BaO6Si2Sr (space group P21, monoclinic) by DFT-r2SCAN → volume per atom 15.2 Å3/atom
wakefieldite (O4VY) by DFT-r2SCAN → calculated minimum direct energy gap 3.34 eV [expt.: band gap 3.7 eV (host lattice of activated phosphor)]
Hf3Ta2Ge3C (space group I-42m) by DFT-r2SCAN → mass density 12.33 g/cm^3, E_compound − E_competing phases 308 meV/atom, cohesive energy per atom 6.53 eV per atom, D(E_F) 0.19 per eV per atom
InO2Tl (space group Ima2, orthorhombic) by r2SCAN+rVV10 → mass density 8.06 g/cm^3, cohesive energy per atom 3.99 eV per atom
CsBaYCl6 (space group P-6) by r2SCANh → volume per atom 27.7 Å3/atom
Ag2Cu3Ru2Y12 (space group Imm2, orthorhombic), spin-restricted by DFT-r2SCAN → volume per atom 25.3 Å3/atom
BaF6Zr (space group Cmcm, orthorhombic) by DFT-PBE → ΔE_f -3.82 eV per atom
Br3I2Nb (space group C2/m, monoclinic) by DFT-HSE06 → calculated energy band gap 1.87 eV
MnO6TiY2 (space group P21/c, monoclinic) by r2SCAN+U → volume per atom 11.7 Å3/atom
NOP (space group R3m, rhombohedral) by DFT-PBE → ΔE_f -1.09 eV per atom [expt.: NOP (alloy, I-42d): formation enthalpy -371.7 kJ/mol (298 K, high-temperature solution calorimetry in sodium molybdate melt)]
AlCs2CuF6 (space group P4/mmm, tetragonal) by DFT-r2SCAN → ΔE_f -3.02 eV per atom
Au2Cl2I2Pt (space group P-1, triclinic) by r2SCAN+rVV10 → mass density 7.85 g/cm^3, cohesive energy per atom 2.98 eV per atom
LiNaSi2 (space group C2/c, monoclinic) by DFT (LDA) → volume per atom 20.5 Å3/atom
As2Br2IS3 (space group P1, triclinic) by r2SCAN+D4 → volume per atom 29.9 Å3/atom
Br4CuMn (space group P-1, triclinic) by r2SCAN+U+rVV10 → mass density 4.94 g/cm^3
LuAu2Cd (space group Fm-3m) by DFT-r2SCAN → bulk modulus 107 GPa
Cs2PdSb2 (space group Cmcm, orthorhombic) by r2SCAN+rVV10 → volume per atom 38.4 Å3/atom
BClO3Si (space group P-3, trigonal) by vdW-DF-cx → volume per atom 17.9 Å3/atom
Li4GeO4 (space group P-1) by DFT-HSE06 → calculated minimum direct energy gap 5.00 eV
F2OV (space group Ima2, orthorhombic) by r2SCAN+U+rVV10 → volume per atom 12.8 Å3/atom
SrFe2O3Cl2 (space group Immm) by r2SCAN+U → maximum magnetic moment on an individual atom 3.71 μ_B, saturation magnetization 0.00 T, magnetic energy difference ΔE = E_other − E_FM (lowest-energy other order) -224 meV per magnetic atom
K2O10U3 (space group I4/mmm, tetragonal) by r2SCAN+U → mass density 7.08 g/cm^3, E_compound − E_competing phases 133 meV/atom
MnRuO4 (space group P-421m) by r2SCAN+U → net magnetization 0.00 μB per atom
MnNiO5S (space group C2/c, monoclinic) by a learned potential, which relaxed it where DFT didn't → MLIP equilibrium volume V_0 11.36 Å3/atom, E_form (relaxed and evaluated with an ML potential) -1.641 eV per atom, MLIP E_hull (MLIP-relaxed structure) 90 meV/atom